First-principles data

Ra₂TiO₄ (Cmcm)
functional: r²SCAN+rVV10
remark: with a line 88% as strong at 252 cm⁻¹
dominant Raman peak position (120–400 cm⁻¹ window): 301 cm⁻¹

NaPaO₃ (R3̄), window: 120 400
functional: PBEsol
dominant Raman peak position (120–400 cm⁻¹ window): 321 cm⁻¹
Raman scattering efficiency of the strongest peak in the 120–400 cm⁻¹ range: 217.6 10⁻⁹ per cm and steradian
total Raman dS/dΩ (non-LO modes, 120–400 cm⁻¹): 283.0 10⁻⁹ per cm and steradian
fraction of the full spectrum's integrated Raman intensity due to the strongest line from 120 to 400 cm⁻¹: 45 %
highest Γ-point phonon frequency without LO–TO splitting: 661 cm⁻¹

CsAsCl6 (P1)
functional: r²SCAN+rVV10
remark: with a line 80% as strong at 378 cm⁻¹
dominant Raman peak position (120–400 cm⁻¹ window): 282 cm⁻¹

KBO₂ (R3̄c)
functional: r2SCAN
remark: with a line 98% as strong at 124 cm⁻¹
dominant Raman peak position (120–400 cm⁻¹ window): 185 cm⁻¹

Zn₂TiO₄ (P4₁22), window: 120 400
functional: r2SCAN
dominant Raman peak position (120–400 cm⁻¹ window): 360 cm⁻¹
Raman scattering efficiency of the strongest peak in the 120–400 cm⁻¹ range: 201.3 10⁻⁹ per cm and steradian
total Raman dS/dΩ (non-LO modes, 120–400 cm⁻¹): 626.5 10⁻⁹ per cm and steradian
fraction of the full spectrum's integrated Raman intensity due to the strongest line from 120 to 400 cm⁻¹: 16 %
highest Γ-point phonon frequency without LO–TO splitting: 711 cm⁻¹
lab value: Zn2TiO4 (alloy, Fd-3m): highest zone-centre phonon 721 cm⁻¹ (295 K, polarized Raman)

TlSbF₆ (R3̄)
functional: r²SCAN+rVV10
remark: with a line 86% as strong at 265 cm⁻¹
dominant Raman peak position (120–400 cm⁻¹ window): 284 cm⁻¹

CaBeI4 (Pmn21), window: 120 400
functional: r²SCAN+rVV10
dominant Raman peak position (120–400 cm⁻¹ window): 137 cm⁻¹
Raman scattering efficiency of the strongest peak in the 120–400 cm⁻¹ range: 36.3 10⁻⁹ per cm and steradian
total Raman dS/dΩ (non-LO modes, 120–400 cm⁻¹): 87.2 10⁻⁹ per cm and steradian
area fraction of the most intense Raman band in the 120–400 cm⁻¹ range among all bands above 50 cm⁻¹ (excluding longitudinal modes): 12 %
highest Γ-point phonon frequency without LO–TO splitting: 467 cm⁻¹

K₂HgP₂O₇ (C2/c), window: 120 400
functional: r2SCAN
dominant Raman peak position (120–400 cm⁻¹ window): 258 cm⁻¹
Raman scattering efficiency of the strongest peak in the 120–400 cm⁻¹ range: 128.2 10⁻⁹ per cm and steradian
total Raman dS/dΩ (non-LO modes, 120–400 cm⁻¹): 176.1 10⁻⁹ per cm and steradian
fraction of the full spectrum's integrated Raman intensity due to the strongest line from 120 to 400 cm⁻¹: 27 %
highest Γ-point phonon frequency without LO–TO splitting: 1157 cm⁻¹

Ba₄ThTi₃O₁₂ (R3m), window: 120 400
functional: PBEsol
remark: with a line 94% as strong at 255 cm⁻¹
dominant Raman peak position (120–400 cm⁻¹ window): 332 cm⁻¹

Cs4(N3)3Br (P4/mbm)
functional: r2SCAN
remark: with a line 86% as strong at 125 cm⁻¹
dominant Raman peak position (120–400 cm⁻¹ window): 149 cm⁻¹

rhombohedral LaOF, window: 120 400
functional: PBEsol
dominant Raman peak position (120–400 cm⁻¹ window): 374 cm⁻¹
Raman scattering efficiency of the strongest peak in the 120–400 cm⁻¹ range: 267.8 10⁻⁹ per cm and steradian
total Raman dS/dΩ (non-LO modes, 120–400 cm⁻¹): 436.6 10⁻⁹ per cm and steradian
fraction of the full spectrum's integrated Raman intensity due to the strongest line from 120 to 400 cm⁻¹: 52 %
highest Γ-point phonon frequency without LO–TO splitting: 453 cm⁻¹

Sn₂(BF₄)F₃ (C2/c)
functional: r2SCAN
remark: with a line 86% as strong at 164 cm⁻¹
dominant Raman peak position (120–400 cm⁻¹ window): 254 cm⁻¹